First-principles data

When V2SbTeS (space group P21/m) is calculated with GGA-PBEsol, the ΔH_f is -0.5 eV atom⁻¹.
When Mo₃WSeS₅Te₂ (space group Pm) is calculated with optB88-vdW, the ΔH_f is -0.8 eV atom⁻¹.
We ran r²SCAN+SOC on SnGe₂STe₂ (space group Cm) (remark: doubtful: it includes the strain energy of another functional's geometry) and found that its ΔH_f is -0.1 eV atom⁻¹.
When CoIrGe₂ (space group P2₁) is calculated with GGA-PBE (remark: doubtful: it includes the strain energy of another functional's geometry), the ΔH_f is -0.2 eV atom⁻¹.
When Co₂P (space group P6̄2m) is calculated with LAK (remark: doubtful: it includes the strain energy of another functional's geometry), the ΔH_f is -0.2 eV atom⁻¹. In experiments on Co2P (Pnma), the formation enthalpy is -196 kJ/mol (298 K).
We ran GGA-PBEsol on ZnMgPI (space group P3m1) and found that its ΔH_f is -0.5 eV atom⁻¹.
When Hf3Ge3N8 (space group R3) is calculated with GGA-PBEsol (remark: doubtful: it includes the strain energy of another functional's geometry), the ΔH_f is -0.8 eV atom⁻¹.
When Nb₂MgO₆ (space group P4̄2₁m) is calculated with SevenNet-l3i5 (machine-learned potential), the ΔH_f is -2.6 eV atom⁻¹. In experiments on Nb2MgO6 (Pbcn), the formation enthalpy is -2576 kJ/mol (powder, DSC heat of reaction of MgO with Nb2O5).
When a sheet of HfNb3S8 (space group P-3m1) (1 layer) is calculated with GGA-PBE (remark: doubtful: it includes the strain energy of another functional's geometry), the ΔH_f is -1.2 eV atom⁻¹.
When TiZrSi₂O₈ (space group P1) is calculated with GGA-PBE, the ΔH_f is -2.9 eV atom⁻¹.
When In₂CdSe₄ (space group I4̄2m) is calculated with GGA-PBE, the ΔH_f is -0.6 eV atom⁻¹.
When TiGeN₂O (space group Cm) is calculated with GGA-PBEsol, the ΔH_f is -1.2 eV atom⁻¹.
We ran optB88-vdW on a 2D form of BiSbSTe₂ (space group R3m) (1 layer) (remark: doubtful: it includes the strain energy of another functional's geometry) and found that its ΔH_f is -0.1 eV atom⁻¹.
When WMo2S6 (space group Cm) is calculated with PBE+D3(BJ), the ΔH_f is -1.0 eV atom⁻¹.
We ran GGA-PBEsol on B20 MnSi (space group P2₁3) and found that its ΔH_f is -0.6 eV atom⁻¹. Experimentally, it has a formation enthalpy of -14.48 kcal/mol, or -0.314 eV/atom (298 K).
We ran SevenNet-l3i5 (machine-learned potential) on YAl3F12 (space group Im-3m) and found that its ΔH_f is -3.7 eV atom⁻¹.
We ran PET-OMat-S (machine-learned potential) on Zr₃TiHfN₅ (space group Imm2) and found that its ΔH_f is -1.8 eV atom⁻¹.
When Ti₃Hf₂N₅ (space group Immm) is calculated with GGA-PBE (remark: doubtful: it includes the strain energy of another functional's geometry), the ΔH_f is -1.9 eV atom⁻¹.
We ran GGA-PBEsol on Ni₄Ti₄GeSi₃ (space group Pm) and found that its ΔH_f is -0.9 eV atom⁻¹.
We ran GGA-PBE on wolframite-type TaScO₄ (space group P2/c) and found that its ΔH_f is -3.2 eV atom⁻¹.
When Bi₃Al₂Ga₂As (space group Fmm2) is calculated with r²SCAN (remark: doubtful: it includes the strain energy of another functional's geometry), the ΔH_f is -0.1 eV atom⁻¹.
We ran GGA-PBEsol on Ta3Mo3N4 (space group P4mm) and found that its ΔH_f is -0.9 eV atom⁻¹.
When HfNbSe4 (space group P2/m) is calculated with MACE-MPA-0 (machine-learned potential) (remark: doubtful: it includes the strain energy of another functional's geometry), the ΔH_f is -1.0 eV atom⁻¹.
We ran PET-OMAD-S (machine-learned potential) on Li3Ag (space group P63/mmc) and found that its ΔH_f is -0.1 eV atom⁻¹.